* HgBaKSb (P4₂/mmc, #131): PBEsol median energy of the optical transitions 1.559 eV, energy relative to the F-43m order 14.34 meV/atom
* α-Bi2O3 (P21/c), -1% uniaxial strain along [100]: PBEsol hole mass (harmonic mean over directions) 1.258 m_e, energy relative to the unstrained cell 0.358 meV/atom, uniaxial stress, positive in tension -0.657 GPa
* Bi₂SmO₄Cl (P4/mmm, #123): PBEsol lattice constant a 3.872 Å, lattice constant c 8.910 Å, density 8.301 g/cm³, mean distance to the nearest neighbour 2.391 Å; vs experimental value: a = 3.887, c = 8.95 Å
* RhGa (P213): LDA theoretical band gap 0.00 eV
* Co₁₃Mn₃ (Cmm2, #35): r2SCAN (remark: doubtful: it includes the strain energy of another functional's geometry) energy of formation 0.19 eV/atom
* Al₃AgIn₄ (P4/mmm, #123): PBEsol lowest optical phonon at the zone centre (negative if imaginary) 26.38 cm⁻¹
* Li2RhGa (F-43m), +1.2% biaxial strain in the (001) plane: HSE06 density of states within about 0.2 eV of the Fermi level 0.268 states/eV per atom, mean Fermi velocity 9.540 10⁵ m/s, energy relative to the unstrained cell -0.096 meV/atom, mean in-plane stress, positive in tension 0.601 GPa
* RbRuS2 (C2/c), at 3 GPa: TM (remark: doubtful: the average over energy may be far from the value at the Fermi level itself, and can even change the other way) density of states within about 0.2 eV of the Fermi level 0.646 states/eV per atom
* Mg2Pt2Ga3 (C2/m): PET-OMat-S (machine-learned potential) bulk modulus 89 GPa
* SnSc₂ZnO₆ (R3, #146): PBEsol onset of strong absorption (10 per μm) 4.071 eV, reflectance at 589 nm 15.25 %, refractive index at 589 nm 2.282, extinction coefficient at 589 nm 0.000, refractive index at 193 nm 2.111, extinction coefficient at 193 nm 1.207
* CoTeBr (P3m1, #156), using the RhTeBr cell parameters: HSE06 theoretical band gap 1.41 eV
* Pb₃Pt₃Se₅Te (P3m1, #156): PBEsol energy of formation -0.25 eV/atom